DFT results

BaCo2S3 in #63, Se_S center (4-fold site), 1 out of 12 by r2SCAN+rVV10 => average DOS within approximately ±0.4 eV of the Fermi level 0.450 states/eV per atom, spin polarization near the Fermi level -60.68 %, total spin magnetic moment of the cell 23.83 μ_B, largest atomic spin magnetic moment 2.343 μ_B
Ni8ZnSi2 in Immm by r2SCAN+rVV10 => mean atomic volume 10.9 Å³/atom
K2Cd3SnP4 (010) in #8, 4.3-Å-thick slab by BEEF-vdW => electron affinity (EA) 2.76 eV
AgGaO2 (silver gallium oxide) in #33, (100) face, 5.5-Å-thick slab by r2SCAN+rVV10 (remark: doubtful: it includes the strain energy of another functional's geometry) => surface formation energy 1.09 J/m^2
MgZn5Se2Te4 in #156, v_Se[0] center (site 2 of 2), 36-atom host supercell, chemical potentials taken from the elemental phases by HSE (remark: doubtful: it includes the strain energy of another functional's geometry) => ΔEf 3.53 eV
NbCuIn2 in #123, Cu_In[0] center, 32-atom host supercell, chemical potentials taken from the elemental phases by GGA-PBEsol (remark: doubtful) => ΔEf 0.19 eV
CaSn2Te3 (10-10) in #164, 11.6-Å-thick slab by r²SCAN => electron affinity (EA) 4.12 eV
YbPtGe in Pnma, (010) surface, 6.5 Å film by GGA-PBEsol => computed electronic band gap 0.00 eV [measured: bulk YbPtGe (Pnma): band gap = 0 eV (a metal, no gap)]
Co4PdNi (010) in #38, 6.4-Å-thick slab by r²SCAN => surface formation energy 2.13 J/m^2
AgSnBi in I4mm, (110) surface, 11.9 Å film by OFR2 => average DOS within approximately ±0.2 eV of the Fermi level 0.391 states/eV per atom
Ca2BiAs in #123, Bi_i[0] center, 32 atoms per supercell by r²SCAN => displacement d_max of the most displaced host atom 0.605 angstrom
CaNi4Ga8 in C2/m, Zn substituting for Ni, 1 in 8 by r²SCAN => lattice parameter along the a axis 9.964 angstrom, b-axis length 8.571 angstrom, c-axis length 5.140 angstrom, average bond length at the dopant site (10 nearest neighbors) 2.618 angstrom, relative change in mean atomic volume 1.938 %